When WMo3N4 in P3m1 (P3m1 order with 6% unlike pairs) is calculated with PBEsol (remark: doubtful: it includes the strain energy of another functional's geometry), the ΔEf is -0.58 eV per atom.
When SiH in P-3m1 (-1% biaxial strain in the (0001) plane) is calculated with r2SCAN (remark: doubtful), the directionally averaged hole effective mass (harmonic mean) is 0.274 m_e.
We ran PBE on a 2D form of BiSbTe₃ and found that its ionisation energy is 5.20 eV.
We ran WC on orthorhombic Na₂YTe₂F in Cmmm and found that its V/N is 27.9 Å³/atom.
When D023 ZrAl3 in I4/mmm (at 10 GPa) is calculated with LDA, the V/N is 15.3 Å³/atom. Measurements on ZrAl3 (I4/mmm) at ambient pressure find a volume of 17.26 Å³/atom (diffraction).
We ran PBE on orthorhombic YNbCoZn in Amm2 and found that its average DOS within approximately ±0.2 eV of the Fermi level is 0.814 states/eV per atom and its ⟨vF⟩ is 2.643 10⁵ m/s.
We ran PBE on HgCuSTe in P-4m2 and found that its density is 6.819 g/cm^3, its nearest-neighbor distance averaged over all atoms is 2.471 angstrom, its lattice constant a is 4.042 angstrom, its lattice constant c is 12.63 angstrom and its mean Cu-site bond distance (CN = 4) is 2.442 angstrom.
When monoclinic CaHfTa₂O₈ in P2 ([001] axis strained uniaxially by -1.6%) is calculated with optB88-vdW (remark: doubtful), the electron band mass is 1.46 m_e.
When trigonal elemental selenium (-0.8% isotropic strain within the (0001) plane) is calculated with PBE+D3(BJ) (remark: without LO-TO splitting), the ω_max(Γ) is 201 cm-1. As measured, unstrained Se (trigonal selenium, P3121) has a highest zone-centre phonon of 237 cm⁻¹ (single crystal, A1, Raman).
When Co6Pd in C2/m (-2.4% biaxial strain in the (001) plane) is calculated with PBEsol, the net spin moment is 1.45 μB per atom.
We ran rev-vdW-DF2 on rock-salt YAs in Fm-3m and found that its average DOS within approximately ±0.2 eV of the Fermi level is 0.110 states/eV per atom, its polycrystalline shear modulus in the Voigt-Reuss-Hill approximation is 54.15 GPa, its modulus of elasticity (Hill average) is 132.3 GPa, its stiffness matrix element C11 is 192.2 GPa, its stiffness matrix element C12 is 22.92 GPa and its stiffness matrix element C44 is 39.83 GPa.
When SnGeHf2O8 in Cmm2 is calculated with PBEsol, the electron band mass is 0.39 m_e.